DFT-PBEsol run on HfZrS4 (P21/m), (010) slab, 5.6 Å thick film finished: electron affinity = 4.32 eV
DFT-PBE run on YScAlN3 (Pmmm) finished: hole effective mass mh* harmonically averaged over directions = 0.411 mₑ, Hill shear modulus = 112.9 GPa, Hill-averaged Young's modulus = 281.3 GPa, max. Γ phonon freq. (computed cell) = 689.8 cm-1
DFT-PBEsol run on In3Al2GaN6 (Cm) finished: a = 5.745 Å, unit-cell edge length b = 9.951 Å, unit-cell parameter c = 5.804 Å
DFT-PBE run on CaPtO3 (Cmcm), neutral Ca-on-Pt antisite, 30-atom cell (remark: doubtful) finished: net spin magnetisation per cell = 1.999 μB
DFT-r2SCAN run on IrCoAl2, (110)-oriented film, thickness: approx. 8 Å finished: E_vac − EF = 5.02 eV
MACE-MPA-0 (machine-learned potential) run on Cu (Fm-3m), (110) slab, 11.3 Å thick film finished: surface energy σ = 1.51 J m-2 [experiment: Cu (Fm-3m): mean surface energy 1.725 J/m²]
r²SCAN+D3(BJ) run on MoSSe (P3m1), two-dimensional structure, 5-layer stack (remark: doubtful: the gap is so narrow that the bands may be crossed or inverted) finished: computed band gap = 0.02 eV [experiment: MoSSe (P3m1): band gap 1.96 eV (film, 1 layer, 13 K, scanning tunnelling spectroscopy)]
PBE+D3(BJ) run on 2H ε-GaSe, two-dimensional structure, 4-layer stack finished: mean nearest-neighbour distance = 2.461 Å, vertical distance between the top and bottom atoms = 28.60 Å, mean interlayer distance = 7.930 Å